First-principles data

At the WC level, the (11-20) surface of In2NP (P3m1) (3.9 Å film) shows an electron affinity of 3.62 eV.
According to DFT-LDA, the (001) surface of monoclinic zirconium dioxide (P2_1/c) (d_slab = 7.8 Å) has a calculated band gap of 3.78 eV. As measured, bulk ZrO2 (P21/c) has a band gap of 5.5 eV.
According to GGA-PBEsol, a neutral Te-on-Se antisite defect (TeSe) in CdPb3Se2Te2 (R-3m) (32-atom supercell, referenced to the pure elements) has a formation energy of 0.43 eV.
According to HSE06+D3(BJ), In6GaAlN8 (P3m1) has a calculated widest gap near the Fermi level of 1.570 eV and a calculated gap between filled and empty levels of 1.570 eV.
According to GGA-PBEsol, Zn substituting for Al in ScGaAlN3 (I4mm) (under -2% of biaxial strain in the (001) plane, 1 in 5) has a substitution energy of 3.74 eV.
At the AM05 level, an In-on-Sc substitution (InSc) in ScAlO3 (scandium aluminate) (R32) (1 out of 8) (remark: doubtful: it includes the strain energy of another functional's geometry) shows a substitution energy of 5.33 eV.
At the SevenNet-l3i5 (machine-learned potential) level, Ta2HfGe6 (C222) shows a bulk modulus of 131 GPa.
According to GGA-PBE, the (001) surface of orthorhombic copper monosulfide (d_slab = 5.5 Å) has a work function of 5.33 eV.
According to r²SCAN, RuNiGe2 (P4/mmm) has a density of states within about 0.2 eV of the Fermi level of 0.452 states/eV per atom and a mean Fermi velocity of 4.605 10⁵ m/s.
According to GGA-PBE, the (11-20) surface of CaMgSi (P-6m2) (11.4 Å film) has a work function of 3.79 eV.
According to GGA-PBEsol, CoMnV2 (P4/mmm) has a lowest optical phonon at the zone centre (negative if imaginary) of 182.9 cm⁻¹.
According to MS2, a neutral Hf interstitial in Li2HfF6 (P-31m) (27-atom cell, from the pure elements) (remark: doubtful: it includes the strain energy of another functional's geometry) has a formation energy of 4.85 eV.
According to WC, a Sn-on-In substitution (SnIn) in CuAu-ordered GaInP2 (1 out of 8) (remark: doubtful: it includes the strain energy of another functional's geometry) has a substitution energy of 1.18 eV.
At the r²SCAN+D3(BJ) level, alpha-arsenic shows a volume of 21.5 Å³ per atom. Experimentally, it has a volume of 21.33 Å³/atom (78 K, diffraction).
According to GGA-PBE, the (10-11) surface of Hg2Na (P6/mmm) (d_slab = 10.7 Å) has a work function of 3.33 eV.
At the GGA-PBE level, AlGaCu2O4 (P-6m2) shows a formation energy of -1.69 eV per atom.
At the PET-MAD-S 1.6 (machine-learned potential) level, a Cd-on-Sn substitution (CdSn) in SnIn3Au2 (R3m) (1 out of 4) shows a substitution energy of -0.29 eV.
According to r²SCAN, GaAlSc (Imma) has a density of states within about 0.4 eV of the Fermi level of 0.461 states/eV per atom and an energy of mixing from ScAl2 and ScGa2 in the Fd-3m structure of -24.02 meV/atom.
According to GGA-PBEsol, the (10-10) surface of hcp Sr (P63/mmc) (10.8 Å film) has a calculated band gap of 0.00 eV. When bulk Sr (fcc, Fm-3m) is measured, the band gap is 0 eV (a metal, no gap).
According to GGA-PBE, Se (selenium) (C2) (+2% biaxial strain in the (11-20) plane) has a calculated widest gap near the Fermi level of 0.267 eV and a calculated gap between filled and empty levels of 0.267 eV. In experiments on unstrained Se (P3121), the band gap is 1.8 eV (298 K).
At the GFN1-xTB (tight binding) level, Al4Ga3InP6As2 (Cm) shows a bulk modulus of 69 GPa.
At the GGA-PBEsol level, a neutral Si vacancy in SiO2 (Ima2) (48-atom cell, O-rich) shows a formation energy of 7.80 eV.
According to GLLB-SC, Ti2ZrHfS8 (P2) has a hole mass (harmonic mean over directions) of 0.314 m_e.
At the revPBE+D3 level, the (11-20) surface of Ga2InSb3 (P3m1) (d_slab = 4.4 Å) shows an ionization potential of 4.61 eV.